Crystal  Symmetry  System  experimental value  Method  Remark  Result
ordered CuIn0.5Al0.5O2  R-3m  +1% uniaxial strain along [0001]  -  LDA+U  -  calculated minimum vertical band gap 1.806 eV
ordered Na0.5Li0.5I3O8  P-4  at 10 GPa  -  HSE06+D3(BJ)  -  calculated Eg 3.79 eV
NaSrTa2O6  Cmmm  +2% biaxial strain in the (001) plane, other dimensions held  -  PBEsol  doubtful  DOS within ~0.2 eV of EF 0.171 states/eV per atom; strain energy per atom 11.22 meV/atom; half-trace of the in-plane stress tensor (compression negative) 7.567 GPa
AsClF2La2  P4mm  -  -  HSE06  -  calculated Eg 0.87 eV
O9PbSr2Ti3  P4/mmm  at 8 GPa  -  PBE  -  mean atomic volume 11.8 Å³ per atom
2H-AgAlO2  -  +1% biaxial strain in the (0001) plane  -  r²SCAN  -  electron effective mass 0.53 m_e
Cr2Ge2Ho2Tb  Pbcm  -  -  PBE  -  unit-cell edge length a 6.132 Å; unit-cell edge length b 7.443 Å; unit cell dimension c 13.19 Å
Cd5S6Zn  P3m1  -  -  HSE06  -  calculated Eg 2.35 eV
FeS  -  2D sheet, -1.5% uniaxial strain in its plane, at right angles to a shortest lattice vector  -  LDA  -  DOS within ~0.2 eV of EF 0.487 states/eV per atom; strain energy per atom 0.793 meV/atom; 2D uniaxial stress σ (positive in tension) -0.602 N/m
O2SnZn  P4mm  -  -  r2SCAN+rVV10  doubtful  hole eff. mass (directional harmonic avg.) 1.006 m_e
AgCl2Rb  P4/mmm  -  -  PBEsol  -  mean atomic volume 27.0 Å³ per atom
tetragonal BaTiO3  P4mm  -1.2% biaxial strain in the (110) plane  unstrained BaTiO3 (P4mm): volume = 12.81 Å³/atom (298 K, diffraction)  PBE  -  mean atomic volume 13.1 Å³ per atom
Ga4Se3S  P3m1  +1% biaxial strain in the (0001) plane  -  SevenNet-0+D3(BJ) (machine-learned potential)  -  strain energy per atom 1.405 meV/atom; half-trace of the in-plane stress tensor (compression negative) 0.923 GPa
BInNP  P3m1  -  -  rev-vdW-DF2  -  density 5.120 g/cm^3; average nearest-neighbor distance 2.086 Å; unit-cell edge length a 2.924 Å; unit cell dimension c 14.95 Å; average In-site bond length (first coordination sphere) 2.925 Å
N7Ti4V2Zr  R3m  +2% biaxial strain in the (0001) plane, other dimensions held  -  PBE  -  DOS within ~0.4 eV of EF 0.578 states/eV per atom; half-trace of the in-plane stress tensor (compression negative) 11.72 GPa
CNNbTa  P4/mmm  -1.2% biaxial strain in the (001) plane  -  MACE-MPA-0 (machine-learned potential)  -  mean atomic volume 10.9 Å³ per atom
CaHfHg3Pd7  Pm  -  -  PBEsol  -  formation energy per atom -0.38 eV/atom
O2Ti  P6_422  -3% biaxial strain in the (0001) plane  unstrained O2Ti (anatase, I41/amd): electron mass = 1 m_e (smallest effective mass, slightly oxygen-deficient)  PBEsol  -  electron effective mass 1.16 m_e
elpasolite Cs2LiYCl6  Fm-3m  -  -  GLLB-SC  doubtful  hole eff. mass (directional harmonic avg.) 1.778 m_e
KSbSe2  P2/c  -4.5% biaxial strain in the (100) plane  -  HSE06@PBE  -  calculated minimum vertical band gap 1.660 eV
HfTiSe2Te2  -  sheet  -  HSE03  doubtful: this k-mesh is coarse for a metal  workfunction 4.86 eV
AlF4Tl  I4/mcm  +0.75% biaxial strain in the (110) plane  -  PBE  doubtful  hole eff. mass (directional harmonic avg.) 1.317 m_e
AlRh  P3m1  -  -  PBEsol  -  DOS within ~0.2 eV of EF 0.697 states/eV per atom; Fermi velocity averaged over the Fermi surface 4.704 10⁵ m/s
I2K2Na2O  I4/mmm  +3.6% biaxial strain in the (001) plane  -  HSE06@PBE  -  calculated Eg 2.97 eV
Se2V  -  2D sheet, on the lattice of NbSe2  -  MS2  -  EA 5.65 eV
ordered In0.25Ga0.25Al0.5As0.5Sb0.5  Pm  -  -  SevenNet-l3i5 (machine-learned potential)  -  VRH shear modulus G 21.58 GPa; polycrystalline Young's modulus (Hill) 56.83 GPa; maximum zone-centre phonon frequency ω_max of the modelled cell 319.5 cm⁻¹; relative energy vs. Fmm2 ordering 4.896 meV/atom
In2O3  Pbcn  +0.5% biaxial strain in the (001) plane  unstrained In2O3 (R-3c): volume = 12.61 Å³/atom (diffraction)  r²SCAN  -  mean atomic volume 12.5 Å³ per atom
RuNi3GeSi3  Pm  -  -  r²SCAN  -  calculated Eg 0.00 eV
ordered Sn0.5Ge0.5Sb2Se4  -  2D sheet  -  HSE03  -  calculated Eg 0.58 eV
S2Zr  P4_2/nmc  -  S2Zr (P-3m1): formation enthalpy = -135.3 kcal/mol (298 K)  PET-OMat-S (machine-learned potential)  doubtful: it includes the strain energy of another functional's geometry  formation energy per atom -1.33 eV/atom
RuCuAl12  Amm2  at 5 GPa  -  PBEsol  -  mean atomic volume 14.9 Å³ per atom
GeNiPt  I-4m2  -  -  PET-OMat-S (machine-learned potential)  -  mean atomic volume 15.4 Å³ per atom